First-principles data

Task: estimate the r2SCAN result for tetragonal ErSF in P4/nmm.
Answer: formation energy -3.36 eV per atom

Task: estimate the r2SCAN result for triclinic Zn2In3Ga4 in P-1.
Answer: formation energy 0.08 eV per atom

Task: estimate the r2SCAN result for rhombohedral Ni3Zn2P in R-3m.
Answer: formation energy -0.33 eV per atom

Task: estimate the r2SCAN result for tetragonal CaScRh in P4/nmm.
Answer: formation energy -0.60 eV per atom

Q: What does r2SCAN give for orthorhombic VMnGe in Pnma?
A: The formation energy is -0.27 eV per atom.

Task: estimate the r2SCAN+rVV10 result for monoclinic RbK3Np2Se6 in C2/m.
Answer: formation energy -1.58 eV per atom

Q: What does r2SCAN give for Sc6CoCu in I4/mmm?
A: The formation energy is -0.09 eV per atom.

Q: What does r2SCAN give for orthorhombic titanium disilicide (TiSi2) in Pnma?
A: The formation energy is -0.46 eV per atom.
As measured, TiSi2 (Fddd) has a formation enthalpy of -170.9 kJ/mol (powder, high-temperature calorimetry).

Q: What does r2SCAN+rVV10 give for monoclinic SrCe5P6 in C2/m?
A: The formation energy is -1.66 eV per atom.

Q: What does r2SCAN give for hexagonal Zr3Ir2Sn3 in P-62m?
A: The formation energy is -0.68 eV per atom.

Task: estimate the r2SCAN+U result for trigonal Sr3Mn2ZrO9 in P-3m1.
Answer: formation energy -2.92 eV per atom

Q: What does r2SCAN give for YIr4B4 in P42/n?
A: The formation energy is -0.62 eV per atom.

Task: estimate the r2SCAN+rVV10 result for C6H6CoN8O4 in C2/c.
Answer: formation energy -0.25 eV per atom

Q: What does r2SCAN give for Sc3CoGa3Si2 in P-62m?
A: The formation energy is -0.68 eV per atom.

Task: estimate the r2SCAN+rVV10 result for monoclinic Ni2CoSe6 in C2/m.
Answer: formation energy -0.32 eV per atom

Task: estimate the r2SCAN result for monoclinic La2RhCu in P21/m.
Answer: formation energy -0.49 eV per atom

Q: What does r2SCAN give for orthorhombic Mo3NiB3 in Cmcm?
A: The formation energy is -0.51 eV per atom.

Task: estimate the r2SCAN result for monoclinic Ni3Sb5Te in P2/m.
Answer: formation energy -0.20 eV per atom

Task: estimate the r2SCAN+U result for monoclinic K2V2O5 in C2/m.
Answer: formation energy -2.41 eV per atom

Task: estimate the r2SCAN+rVV10 result for monoclinic Nb2PdTe6 in C2/m.
Answer: formation energy -0.47 eV per atom

Q: What does r2SCAN give for monoclinic Zr2Ti2Co in C2/m?
A: The formation energy is -0.06 eV per atom.

Q: What does r2SCAN+rVV10 give for C38H22Br2N2O6Zn in P-1?
A: The formation energy is -0.13 eV per atom.

Q: What does r2SCAN+rVV10 give for trigonal Y3SBr7 in P3m1?
A: The formation energy is -2.15 eV per atom.

Task: estimate the r2SCAN+rVV10 result for monoclinic Rb3PaU2S6 in C2/m.
Answer: formation energy -1.75 eV per atom